Simulation summary

- AgAuTe₄ (P2/c): MS2 lattice constant a 8.856 Å, lattice constant b 4.417 Å, lattice constant c 10.107 Å, cell angle β 124.20 degrees; vs experiment: b = 4.478 Å (X-ray structure refinement, on the paper's own axes)
- β-ruthenium tetraphosphide: r²SCAN+rVV10 lattice constant a 4.722 Å, lattice constant b 7.154 Å, lattice constant c 7.532 Å, cell angle α 111.09 degrees, cell angle β 90.37 degrees, cell angle γ 100.52 degrees; vs experiment: a = 4.713 Å (diffraction, on the paper's own axes)
- hcp Mg (P63/mmc): LAK lattice constant a 3.154 Å, lattice constant c 5.182 Å; vs experiment: a = 3.209, c = 5.21 Å (hcp, 298 K)
- K2NiF4-type distrontium ruthenate: r2SCAN lattice constant a 3.890 Å, lattice constant c 12.691 Å; vs experiment: a = 3.864, c = 12.716 Å (diffraction)
- monoclinic potassium chlorate: LAK lattice constant a 4.585 Å, lattice constant b 5.514 Å, lattice constant c 6.760 Å, cell angle β 107.36 degrees; vs experiment: a = 4.657, b = 5.591, c = 7.099 Å (single crystal, single-crystal X-ray diffraction, on the paper's own axes)
- monazite cerium phosphate: vdW-DF-cx lattice constant a 6.449 Å, lattice constant b 7.011 Å, lattice constant c 8.196 Å, cell angle β 126.41 degrees; vs experiment: b = 7.016 Å (diffraction, on the paper's own axes)
- thorium(IV) nitride (R3̄m): vdW-DF-cx lattice constant a 3.867 Å, lattice constant c 26.953 Å; vs experiment: a = 3.871, c = 27.385 Å (Al4C3 type, 298 K, X-ray powder diffraction)
- hcp terbium: rev-vdW-DF2 lattice constant a 3.573 Å, lattice constant c 5.603 Å; vs experiment: a = 3.6, c = 5.69 Å (293 K)